First-principles data

ordered Ge0.5Si2.5N4 [Pm], neutral Si vacancy (V_Si) (site 2 of 5), 28-atom cell; PBEsol; calculated largest energy gap near the Fermi level: 3.358 eV; calculated highest occupied to lowest unoccupied eigenvalue gap: 0.000 eV
anatase TiO2, F replacing O (F_O), 1 in 20; PBEsol; calculated largest energy gap near the Fermi level: 2.228 eV; calculated highest occupied to lowest unoccupied eigenvalue gap: 0.000 eV [experimental value: undoped TiO2 (anatase, I41/amd): band gap = 3.2 eV (bulk value)]
24R-SiC, Al replacing Si (Al_Si) (site 6 of 8), 4.17% Al; PBE+D3(BJ); calculated largest energy gap near the Fermi level: 1.351 eV; calculated highest occupied to lowest unoccupied eigenvalue gap: 0.000 eV [experimental value: undoped SiC (24R, R3m): band gap = 2.73 eV (indirect, exciton energy gap, free-exciton binding energy not added, low temperature, optical absorption and luminescence)]
ordered BaZr0.5Ti0.5O3 [Fm-3m], N replacing O (N_O), 16.7% N; HSE06; calculated largest energy gap near the Fermi level: 1.492 eV; calculated highest occupied to lowest unoccupied eigenvalue gap: 0.000 eV; M_tot per cell: 1 Bohr magnetons; maximum spin magnetic moment on a single atom: 0.630 Bohr magnetons [experimental value: undoped BaZr0.5Ti0.5O3 (alloy, Pm-3m): band gap = 3.3 eV (diffuse reflectance)]